DFT results

We ran r2SCAN on MoPt in Pmma, #51 and found that its lattice constant a is 4.476 Å, its unit-cell edge length b is 2.729 Å and its c is 4.952 Å. Experimentally, MoPt (Pmma) has a = 4.475, b = 2.729, c = 4.914 Å (on the paper's own axes).
When filled skutterudite CeFe4P12 is calculated with revPBE, the lattice constant a is 7.820 Å. Experiment gives it a = 7.792 Å (filled skutterudite, X-ray diffraction).
When scheelite-type BaWO4 in I41/a is calculated with optB86b-vdW, the lattice constant a is 5.628 Å and the c is 12.670 Å. Experiment gives BaWO4 (I41/a) a = 5.65, c = 12.725 Å (tetragonal).
We ran vdW-DF-cx on La3S4 in I-43d, #220 and found that its lattice constant a is 8.637 Å. Experimentally, it has a = 8.72 Å.
We ran PBEsol on NbBr5 in P-1 and found that its lattice constant a is 6.612 Å, its unit-cell edge length b is 7.141 Å, its c is 9.636 Å, its α is 108.99 °, its ∠(a, c) is 90.81 ° and its unit cell angle ∠(a, b) is 116.21 °.
When C15 YFe2 in Fd-3m, #227 is calculated with rev-vdW-DF2, the lattice constant a is 7.197 Å. In experiments on YFe2 (Fd-3m), a = 7.355 Å (MgCu2 type).
We ran PBE0 on Si2ON2 in Cmc2_1, #36 and found that its lattice constant a is 8.886 Å, its unit-cell edge length b is 5.508 Å and its c is 4.858 Å. When it is measured, a = 8.891, b = 5.478, c = 4.83 Å (diffraction, on the paper's own axes).
We ran r2SCAN+D3 on alunite (KAl3(SO4)2(OH)6) and found that its lattice constant a is 6.972 Å and its c is 17.015 Å. Experimentally, it has a = 6.982, c = 17.32 Å (alunite).
When Ba4Ru3O10 in Cmce, #64 is calculated with revPBE+D3, the lattice constant a is 5.771 Å, the unit-cell edge length b is 13.267 Å and the c is 13.113 Å. Experiment gives it a = 5.774 Å (single crystal, 300 K, single-crystal X-ray diffraction, on the paper's own axes).
When AuCu3-type LaPd3 is calculated with PBE+D3, the lattice constant a is 4.165 Å. Measurements on it find a = 4.226 Å (295 K).
We ran revPBE on α-Na2B4O7 and found that its lattice constant a is 6.702 Å, its unit-cell edge length b is 8.906 Å, its c is 10.855 Å, its α is 93.77 °, its ∠(a, c) is 93.97 ° and its unit cell angle ∠(a, b) is 91.23 °.
We ran BEEF-vdW on alpha-BeH2 and found that its lattice constant a is 4.285 Å, its unit-cell edge length b is 9.219 Å and its c is 7.755 Å. Measurements on it find a = 4.16, b = 9.082, c = 7.707 Å (diffraction, on the paper's own axes).
When Li3NiCoMnO6 in C2 is calculated with rev-vdW-DF2, the lattice constant a is 4.968 Å, the unit-cell edge length b is 8.601 Å, the c is 4.997 Å and the ∠(a, c) is 109.47 °.
When Zn4Si2O7(OH)2·H2O in Imm2 is calculated with rVV10, the lattice constant a is 8.489 Å, the unit-cell edge length b is 10.868 Å and the c is 5.146 Å. Measurements on it find a = 8.388, b = 10.718, c = 5.131 Å (diffraction, on the paper's own axes).
When rock-salt ThS is calculated with HSE06, the lattice constant a is 5.687 Å. Experimentally, ThS (Fm-3m) has a = 5.682 Å (face-centred cubic).
We ran BEEF-vdW on orthorhombic GdMnO3 and found that its lattice constant a is 5.968 Å, its unit-cell edge length b is 7.503 Å and its c is 5.411 Å. Measurements on it find a = 5.866, b = 7.431, c = 5.318 Å (diffraction, on the paper's own axes).